Computed values

CaRu4As12 (Im-3)
functional: r²SCAN
V/N: 18.3 Å³/atom

CoIn2 (Fddd)
functional: r²SCAN+rVV10
V/N: 18.2 Å³/atom
measured: volume = 18.46 Å³/atom (diffraction)

MgY₂BaO₅ (Pnma)
functional: r²SCAN+rVV10
V/N: 13.7 Å³/atom

SrCaCdP2 (Cmc21), no spin
functional: r²SCAN
V/N: 25.5 Å³/atom

ScDyTe (P4/nmm)
functional: r²SCAN
V/N: 25.0 Å³/atom

Ba2CaTeO6 (Fm-3m)
functional: HSE06
V/N: 14.8 Å³/atom

Pd₅CaGe₂ (Immm)
functional: r²SCAN
V/N: 17.3 Å³/atom

Sn₆Mn₆Sc (P6/mmm)
functional: r²SCAN
V/N: 18.8 Å³/atom

VN (I4/mmm)
functional: r²SCANh
V/N: 9.1 Å³/atom
measured: VN (Fm-3m): volume = 8.77 Å³/atom (diffraction)

GaPtNi (C2/m)
functional: r²SCAN
V/N: 13.2 Å³/atom

GaHf₄N₂ (P6₃/mmc)
functional: r²SCAN
V/N: 15.4 Å³/atom

Al₂CaAs₂ (R3̄m)
functional: r²SCANh
V/N: 23.2 Å³/atom

LaIr2P (Cmcm)
functional: r²SCAN
V/N: 18.4 Å³/atom

CdMg₅S₆ (P31m)
functional: r²SCAN
V/N: 23.1 Å³/atom

Mn₃Ta (Fm3̄m)
functional: r²SCAN
V/N: 14.9 Å³/atom

Sc8SnSi7O28 (P1), no spin
functional: r²SCAN0
V/N: 11.6 Å³/atom

2H-tantalum ditelluride
functional: r²SCAN+rVV10
V/N: 27.6 Å³/atom
measured: TaTe2 (C2/m): volume = 26.32 Å³/atom (diffraction)

HfFeSi (Pnma)
functional: PBEsol
V/N: 14.1 Å³/atom

Li2SrRh (Pmmn)
functional: r²SCAN
V/N: 20.7 Å³/atom

Ga₂Ag₄Sr (Cmmm)
functional: r²SCAN+rVV10
V/N: 20.1 Å³/atom

titanium(IV) sulfite (P3̄), NSP calculation
functional: r²SCAN
V/N: 14.0 Å³/atom

LaS₃ (Cmcm)
functional: r²SCAN+D4
V/N: 22.1 Å³/atom

CuNiSc (Imma)
functional: r²SCAN
V/N: 14.0 Å³/atom

wurtzite-derived zinc antimony nitride
functional: HSE06+D3
V/N: 12.6 Å³/atom

Rh₄HfCaSi₄ (P4/mmm)
functional: r²SCAN
V/N: 15.8 Å³/atom

Cr₄AlTe₈ (F4̄3m)
functional: r²SCAN
V/N: 27.9 Å³/atom

SrGe₂P₂ (P4₂mc)
functional: r²SCAN+rVV10
V/N: 23.3 Å³/atom

tetragonal zircon bismuth orthovanadate
functional: r²SCANh
V/N: 14.2 Å³/atom
measured: volume = 14.63 Å³/atom (diffraction)

ScAsO₃ (Pnma)
functional: r²SCAN
V/N: 11.9 Å³/atom

HgY₄S₂ (Cmcm)
functional: PBEsol
V/N: 23.9 Å³/atom

Ca2Cu3 (Cmcm)
functional: r²SCAN
V/N: 21.1 Å³/atom

HgZnSiS4 (I-4)
functional: r²SCAN
V/N: 22.7 Å³/atom